Crystal & Symmetry & System & Method & Remark & Result & measured \\
\hline
tetragonal Zr$_{6}$WPt intermetallic & No. 139 & fixed Nb$_{6}$WPt cell & r2SCAN meta-GGA & - & mean distance to the nearest neighbour 2.789 Å; mean distance from the Zr site to its first shell of neighbours 2.929 Å & - \\
PbCd4Te4Se & Imm2 & - & WC & doubtful: it includes the strain energy of another functional's geometry & energy of mixing from PbCd4Te5 and PbCd4Se5 in the Imm2 structure -0.796 meV/atom & - \\
trigonal CdP$_{2}$O$_{6}$ & No. 162 & - & DSH & - & theoretical band gap 7.97 eV & - \\
rhombohedral ordered In$_{0.5}$Al$_{0.5}$P & No. 160 & (11$\bar{2}$0) plane strained biaxially by +2% & evGW0@r²SCAN & - & theoretical band gap 1.92 eV & In0.5Al0.5P (alloy, F-43m): smallest direct gap 2.61 eV (film, 6e+17 carriers per cm³, p-type cladding layer in laser structure, photoreflectance) \\
rhombohedral ScIn$_{2}$YN$_{4}$ (scandium indium yttrium nitride) & No. 160 & - & r2SCAN meta-GGA & - & mean electron mass 0.43 electron masses & - \\
tetragonal ZnAl$_{2}$Se$_{4}$ (zinc aluminum selenide) & No. 82 & - & r2SCAN meta-GGA & - & volume 24.1 Å³ per atom & volume 23.58 Å³/atom (diffraction) \\
orthorhombic Mg$_{2}$NiGa$_{3}$ intermetallic & No. 25 & - & PBEsol+DMFT & - & largest lasting moment of a d shell in the paramagnet 0.052 μB; largest instantaneous moment of a d shell 0.922 μB; mass enhancement of the quasiparticles 1.107 & - \\
cubic Lu$_{4}$O (lutetium oxide) & No. 221 & - & PET-OMAD-S (machine-learned potential) & - & longitudinal speed of sound in a polycrystal 3.278 km/s; transverse speed of sound in a polycrystal 1.800 km/s; elastic Debye temperature 216.7 K & - \\
CaWO4 & I41/a & - & r²SCANh & - & volume 13.0 Å³ per atom & volume 13.04 Å³/atom (298 K, diffraction) \\
ScZr2MgN & P4/mmm & +1.6% biaxial strain in the (001) plane & r2SCAN meta-GGA & without LO-TO splitting & top optical phonon 529 cm⁻¹ & - \\
monoclinic IrN$_{2}$ (iridium nitride) & No. 14 & uniaxial strain ε = +0.75% along [100] & PET-OMat-S (machine-learned potential) & - & energy relative to the unstrained cell 1.059 meV/atom; uniaxial stress, positive in tension 4.823 GPa & - \\
LaNbO4 & C2/m & - & DFT (PBEsol) & - & volume 16.5 Å³ per atom & LaNbO4 (C2/c): volume 13.95 Å³/atom (diffraction) \\
orthorhombic SrCaZnGa intermetallic & No. 38 & - & PET-OMat-S (machine-learned potential) & doubtful: it relaxed to a cell whose proportions differ from the given one's by over 8% & bulk modulus 27 GPa & - \\
AgBSe2 & Cc & - & PET-MAD-S 1.6 (machine-learned potential) & without LO-TO splitting & top optical phonon 813 cm⁻¹ & - \\
Mg2Al3InSe8 & R-3m & - & r2SCAN meta-GGA & - & density 4.486 g/cm³; mean distance to the nearest neighbour 2.574 Å; lattice constant a 7.664 Å; lattice constant c 19.12 Å; mean distance from Al to its 6 nearest neighbours 2.584 Å; mean distance from In to its 6 nearest neighbours 2.721 Å & - \\
Pb5SeTe4 & R3m & - & r2SCAN meta-GGA & - & energy of formation -0.36 eV per atom & - \\
rhombohedral Al$_{2}$In$_{3}$NAs$_{4}$ & No. 160 & - & DFT (PBEsol) & - & lowest optical phonon at the zone centre (negative if imaginary) 31.85 cm⁻¹ & - \\
tetragonal CaSiN$_{2}$ & No. 122 & - & DFT (PBEsol) & - & volume 11.9 Å³ per atom & CaSiN2 (Pbca): volume 12.11 Å³/atom (150 K, diffraction) \\
rhombohedral ordered Mg$_{0.4}$Cd$_{0.6}$S$_{0.2}$Te$_{0.8}$ & No. 160 & - & rev-vdW-DF2 & - & energy of formation -0.70 eV per atom & - \\
hexagonal CrCo$_{2}$ intermetallic & No. 194 & - & SevenNet-l3i5 (machine-learned potential) & - & bulk modulus 204 GPa & - \\
monoclinic YLaRbKTeS$_{3}$ & No. 6 & - & r²SCAN+rVV10 & - & energy of formation -2.08 eV per atom & - \\
trigonal Ti$_{3}$MoSi$_{2}$ (titanium molybdenum silicide) & No. 164 & - & PET-OMat-S (machine-learned potential) & - & shear modulus (Hill average) 61.33 GPa; Young's modulus (Hill average) 163.1 GPa; elastic constant C11 253.6 GPa; elastic constant C12 157.7 GPa; elastic constant C13 63.01 GPa; elastic constant C33 365.4 GPa & - \\
monoclinic ordered In$_{0.5}$Ga$_{2.5}$Te$_{2}$ & No. 8 & - & DFT (PBEsol) & - & density of states within about 0.4 eV of the Fermi level 0.320 states/eV per atom; shear modulus (Hill average) 25.13 GPa; Young's modulus (Hill average) 63.04 GPa; highest zone-centre vibration of the computed cell 152.6 cm⁻¹; energy of mixing from In3Te2 and Ga3Te2 in the R-3m structure 5.638 meV/atom; Poisson's ratio (Hill average) 0.254 & - \\
trigonal TlCaRhI$_{6}$ (thallium calcium rhodium iodide) & No. 149 & - & PET-MAD-S 1.6 (machine-learned potential) & without LO-TO splitting & top optical phonon 198 cm⁻¹ & - \\